SrHfZn6Ge3 (P-6, no. 174) / PBEsol / unit-cell edge length a: 7.473 Å / unit cell dimension c: 3.974 Å / density ρ: 7.571 g/cm3 / mean nearest-neighbour distance: 2.605 Å
HfZrS4, nanosheet / PBEsol / electron affinity (EA): 5.32 eV
MgZnO2 (R-3m), +3% uniaxial strain along [0001] / optB88-vdW / calculated minimum vertical band gap: 2.674 eV [experiment: MgZnO2 (alloy, P63mc): band gap = 4.5 eV (film)]
HfAlC2 (R-3m), +1% biaxial strain in the (0001) plane / PBE / atomic volume: 11.5 Å³/atom
Nb3VC2 (P3m1) / PET-OMat-S (machine-learned potential) (remark: without LO-TO splitting) / highest Γ-point phonon frequency: 623 1/cm
CeNiSi2 (Cmcm, no. 63) / PBE / density of states within about 0.2 eV of the Fermi energy: 1.195 states/eV per atom
Na4AuCuP2 (C2/m, no. 12), +3% biaxial (100) strain at constant perpendicular cell length / PBE (remark: doubtful) / CBM effective mass: 0.25 mₑ
InSbSeTe2 (Imm2, no. 44), +1.2% (001) biaxial strain / PBEsol / atomic volume: 28.8 Å³/atom
In4PAs2Sb (Pmm2, no. 25), +1.2% (001) biaxial strain / LDA / energy difference ΔE with respect to the unstrained lattice: 1.914 meV per atom / mean biaxial stress (tension positive): 0.888 GPa
ZnGa2O4 spinel / PBEsol / formation energy: -1.89 eV per atom
Sb2SSeTe, nanosheet, biaxial in-plane strain ε = +1.5% / r2SCAN+D3(BJ) (remark: doubtful) / electron affinity (EA): 4.19 eV
ε-CoSi / PBE (remark: without LO-TO splitting) / highest Γ-point phonon frequency: 423 1/cm [experiment: highest zone-centre phonon = 420 cm⁻¹ (single crystal, infrared reflectivity)]
Ti2Mo2CN (Imm2), +1.6% biaxial strain in the (100) plane, other dimensions held / PBEsol / mean nearest-neighbour distance: 2.042 Å / minimum distance from N to its nearest neighbors: 2.000 Å / first-shell N bond distance (max.): 2.136 Å
Sr2ZrTiO6 (P4/mcc, no. 124), +2% (001) biaxial strain / PBEsol (remark: doubtful) / directional harmonic mean hole mass ⟨1/m_h*⟩⁻¹: 1.947 mₑ
Cs2SnPbI6 (P4/m) / PBEsol / directional harmonic mean hole mass ⟨1/m_h*⟩⁻¹: 0.153 mₑ
K2PbSnF6 (P4/mmm, no. 123) / r2SCAN / formation energy: -2.56 eV per atom
HfWN2 (P3m1, no. 156) / PET-OMat-S (machine-learned potential) / atomic volume: 13.5 Å³/atom
PbCa3O4 (C2/m, no. 12) / PBEsol / CBM effective mass: 1.53 mₑ
MnFe2PtNi8 (P4mm, no. 99) / PET-OMat-S (machine-learned potential) / c44: 133.6 GPa / isotropic Poisson ratio (VRH): 0.200 / polycrystalline longitudinal sound velocity: 5.026 km s⁻¹ / transverse acoustic velocity v_T in polycrystalline form: 3.076 km s⁻¹ / Debye temperature from elastic constants: 447.5 K
GeSi3 (P-3m1) / PBE / unit-cell edge length a: 3.895 Å / unit cell dimension c: 12.87 Å / density ρ: 3.082 g/cm3 / mean nearest-neighbour distance: 2.384 Å
CsPbBrCl2 (P4/mmm), +2.25% uniaxial strain along [001] / r2SCAN / CBM effective mass: 0.24 mₑ
Sr2BiNbO6 (P4/mmm, no. 123) / SevenNet-0 (machine-learned potential) / atomic volume: 15.6 Å³/atom
L12 TiPt3 (Pm-3m) / r2SCAN+rVV10 / formation energy: -0.92 eV per atom
Cd3BeS3Se (R3m, no. 160) / PET-OMAD-S (machine-learned potential) / atomic volume: 22.4 Å³/atom